DFT results

| compound | space group | system | observed | method | mean atomic volume [Å³/atom] |
|---|---|---|---|---|---|
| CoAl | P213 | - | - | hybrid DFT (HSE06) | 11.7 |
| Sn<sub>2</sub>Ni<sub>2</sub>ScLa | P-3m1, No. 164 | at a pressure of 2 GPa | - | rev-vdW-DF2 | 20.3 |
| V<sub>2</sub>TaC | P6<sub>3</sub>/mmc, No. 194 | - | - | hybrid DFT (HSE06) | 12.5 |
| AlScO<sub>2</sub>Cl<sub>2</sub> | Pmm2, No. 25 | - | - | rVV10 | 16.9 |
| GaAlS2Se | Cm | -1.2% uniaxial strain along [010] | - | DFT-PBEsol | 22.2 |
| GeGaSbS | P3m1, No. 156 | - | - | rVV10 | 26.6 |
| MgBaS<sub>2</sub>O<sub>8</sub> | R-3, No. 148 | biaxial ε<sub>∥</sub> = +1.2%, (10-10) plane | - | SevenNet-0+D3(BJ) (machine-learned potential) | 13.0 |
| monoclinic Mo<sub>2</sub>ZrO<sub>8</sub> | C2/c, No. 15 | [100] axis strained uniaxially by -1% | unstrained Mo2ZrO8 (C2/c): volume 13.00 Å³/atom (diffraction) | DFT (r2SCAN) | 13.1 |
| Al<sub>3</sub>In<sub>4</sub>As<sub>2</sub>Sb<sub>5</sub> | R3m, No. 160 | [0001] axis strained uniaxially by +2% | - | HISS | 30.5 |
| sodium potassium titanium sulfide (NaK3TiS4) | P-43m, #215 | - | - | DFT (r2SCAN) | 44.8 |
| TiTe<sub>2</sub> | P6<sub>3</sub>mc, No. 186 | - | TiTe2 (P-3m1): volume 26.76 Å³/atom (diffraction) | HSE06+D3(BJ) | 24.9 |
| PtGe | P4/nmm, No. 129 | - | PtGe (Pnma): volume 16.14 Å³/atom (diffraction) | r²SCAN+rVV10 | 15.9 |
| InRh<sub>2</sub>Mg | R-3m, No. 166 | - | - | DFT-PBEsol | 15.4 |
| Al<sub>7</sub>Ru | Fmmm, No. 69 | - | - | r²SCAN+SOC | 15.0 |
| PbCaBa<sub>2</sub>Te<sub>4</sub> | P2/m, No. 10 | - | - | DFT (r2SCAN) | 38.7 |
| VZrHf<sub>2</sub>N<sub>4</sub> | P-6m2, No. 187 | - | - | PET-MAD-S 1.6 (machine-learned potential) | 10.9 |
| LaZn<sub>2</sub>As<sub>2</sub> | P-3m1, No. 164 | - | - | hybrid DFT (HSE06) | 22.2 |
| PtIrGe2 | Pmc21 | - | - | DFT (r2SCAN) | 15.9 |
| CaZn3SeTe3 | R3m | - | - | DFT (LDA) | 28.9 |
| Al<sub>3</sub>Cu<sub>3</sub>NbTa | P4mm, No. 99 | biaxial ε<sub>∥</sub> = -3%, (001) plane | - | mBEEF | 14.0 |
| NiZrSi | Imma, No. 74 | - | - | BEEF-vdW | 14.6 |
| As<sub>2</sub>Se<sub>3</sub> | C2/m, No. 12 | - | volume 23.13 Å³/atom (diffraction) | r²SCAN+D3(BJ) | 24.1 |
| Sc4GaN5 | C2/m | - | - | DFT-PBEsol | 10.8 |
| Fe3Si4 | I4/mmm | - | - | DFT-PBEsol | 10.8 |